Calculated properties

monoclinic GeP in C2/m, #12 by r²SCANh => formation energy -0.03 eV atom⁻¹; vs expt.: formation enthalpy = -21 kJ/mol (298.15 K)
AsH₆NO₄ in I4̄2d, #122 by rVV10 => formation energy -0.90 eV atom⁻¹; vs expt.: formation enthalpy = -251.47 kcal/mol (298 K)
ISbTe in C2/m, #12 by HSE06+D3 => formation energy -0.24 eV atom⁻¹; vs expt.: formation enthalpy = -55.9 kJ/mol (at 298 K, by electromotive force measurements)
xenotime-type LuO₄P by PBE+D3 => formation energy -3.04 eV atom⁻¹; vs expt.: formation enthalpy = -1956 kJ/mol (powder, 298.15 K, oxide-melt solution calorimetry)
CuK₂NbS₄ in Fddd, #70 by SCAN => formation energy -1.24 eV atom⁻¹
CoO₂Pd delafossite by RPBE => formation energy -0.69 eV atom⁻¹
rocksalt CdO by PBE => formation energy -1.01 eV atom⁻¹; vs expt.: formation enthalpy = -257 kJ/mol (rock salt, 298.15 K, dissolution calorimetry in 37% HCl)
BFeO₄Pb in Pnma, #62 by PBE+U => formation energy -1.99 eV atom⁻¹